{"compound": "Mg2Cd3Se2Te3", "space_group": "Cm", "system": "Br substituting for Te (site 2 of 3), 1 in 9", "method": "HSE06", "calculated widest gap near the Fermi level [eV]": 1.753, "calculated gap between filled and empty levels [eV]": 0.000}
{"compound": "PbSi2C3", "space_group": "P3m1, #156", "system": "substitutional gallium on the silicon site (Ga_Si) (site 1 of 4), substitution level 1/12", "method": "PBEsol+D3(BJ)", "calculated widest gap near the Fermi level [eV]": 0.242, "calculated gap between filled and empty levels [eV]": 0.000}
{"compound": "CuBS2", "space_group": "I-42d, #122", "system": "substitutional tantalum on the copper site (Ta_Cu), substitution level 1/8", "method": "DD-r2SCANH", "calculated widest gap near the Fermi level [eV]": 1.256, "calculated gap between filled and empty levels [eV]": 0.821, "measured": "CuBS2 (I-42d): optical gap = 3.61 eV (at an unstated temperature, by diffuse reflectance, on a powder)"}
{"compound": "α-GeSe", "space_group": "Pnma", "system": "Cu substituting for Ge, 1 in 16", "method": "HSE06", "calculated widest gap near the Fermi level [eV]": 1.267, "calculated gap between filled and empty levels [eV]": 0.000, "measured": "undoped GeSe (Pnma): band gap = 1.0 eV (single crystal, optical absorption)"}